First-principles data

1. YWB4 (Pbam): r2SCAN (remark: without LO-TO splitting) highest phonon wavenumber at q = 0 (without LO–TO splitting) 876 cm⁻¹
2. NASICON-type CdZr4(PO4)6: r2SCAN (remark: without LO-TO splitting) highest phonon wavenumber at q = 0 (without LO–TO splitting) 1248 cm⁻¹
3. KY(NH2)4 (C2/c): r2SCAN (remark: has imaginary modes; without LO-TO splitting) highest phonon wavenumber at q = 0 (without LO–TO splitting) 3505 cm⁻¹
4. HgAsP (P3m1): r²SCAN+rVV10 (remark: without LO-TO splitting) highest phonon wavenumber at q = 0 (without LO–TO splitting) 429 cm⁻¹
5. ordered Na0.5Li0.5BNH5 (P-1): r2SCAN (remark: without LO-TO splitting) highest phonon wavenumber at q = 0 (without LO–TO splitting) 3532 cm⁻¹
6. TbN (Fm-3m): r2SCAN (remark: without LO-TO splitting) highest phonon wavenumber at q = 0 (without LO–TO splitting) 130 cm⁻¹
7. Ni2Zn3Si (Fd-3m): r2SCAN (remark: without LO-TO splitting) highest phonon wavenumber at q = 0 (without LO–TO splitting) 456 cm⁻¹
8. CuSbF6 (Fm-3m): r2SCAN (remark: has imaginary modes; without LO-TO splitting) highest phonon wavenumber at q = 0 (without LO–TO splitting) 531 cm⁻¹
9. CdBeTe2 (I-42d): r²SCAN+rVV10 (remark: without LO-TO splitting) highest phonon wavenumber at q = 0 (without LO–TO splitting) 456 cm⁻¹
10. Ag2BiO3 (Pnn2): r2SCAN (remark: without LO-TO splitting) highest phonon wavenumber at q = 0 (without LO–TO splitting) 511 cm⁻¹
11. Ca2AgCoF8 (Cmmm): r²SCAN+U (remark: has imaginary modes; without LO-TO splitting) highest phonon wavenumber at q = 0 (without LO–TO splitting) 483 cm⁻¹
12. C5H4MnN2O5 (P21): r²SCAN+rVV10 (remark: without LO-TO splitting) highest phonon wavenumber at q = 0 (without LO–TO splitting) 3495 cm⁻¹
13. ordered Zr0.5Ti0.5O2 (P1): r2SCAN (remark: without LO-TO splitting) highest phonon wavenumber at q = 0 (without LO–TO splitting) 799 cm⁻¹; vs experiment: Zr0.5Ti0.5O2 (zirconium titanate, Zr/Ti disordered, Pbcn): highest zone-centre phonon = 790 cm⁻¹ (powder, Raman spectroscopy)
14. Sr2YOsO6 (P21/c): r2SCAN (remark: without LO-TO splitting) highest phonon wavenumber at q = 0 (without LO–TO splitting) 784 cm⁻¹
15. YAgMo2O8 (P-1): r2SCAN (remark: has imaginary modes; without LO-TO splitting) highest phonon wavenumber at q = 0 (without LO–TO splitting) 893 cm⁻¹
16. PdCuAsO (P4/nmm): r2SCAN (remark: without LO-TO splitting) highest phonon wavenumber at q = 0 (without LO–TO splitting) 525 cm⁻¹
17. Magnéli phase V5O9 (P-1): r²SCAN+U (remark: without LO-TO splitting) highest phonon wavenumber at q = 0 (without LO–TO splitting) 716 cm⁻¹
18. ordered BaZr0.25Ti0.75O3 (I4mm): r2SCAN (remark: has imaginary modes; without LO-TO splitting) highest phonon wavenumber at q = 0 (without LO–TO splitting) 775 cm⁻¹
19. Y2AgAuS4 (P-6m2): r²SCAN+rVV10 (remark: has imaginary modes; without LO-TO splitting) highest phonon wavenumber at q = 0 (without LO–TO splitting) 409 cm⁻¹
20. In3Si23 (Pm-3n): r2SCAN (remark: has imaginary modes; without LO-TO splitting) highest phonon wavenumber at q = 0 (without LO–TO splitting) 477 cm⁻¹
21. Hg3CdSe4 (Pmn21): r²SCAN+rVV10 (remark: without LO-TO splitting) highest phonon wavenumber at q = 0 (without LO–TO splitting) 190 cm⁻¹
22. CdSc2Se4 (Fd-3m): r²SCAN+rVV10 (remark: without LO-TO splitting) highest phonon wavenumber at q = 0 (without LO–TO splitting) 304 cm⁻¹
23. La3In2Ga3O12 (Ia-3d): r2SCAN (remark: without LO-TO splitting) highest phonon wavenumber at q = 0 (without LO–TO splitting) 684 cm⁻¹
24. Nd3MnAlS7 (P63): r2SCAN (remark: without LO-TO splitting) highest phonon wavenumber at q = 0 (without LO–TO splitting) 479 cm⁻¹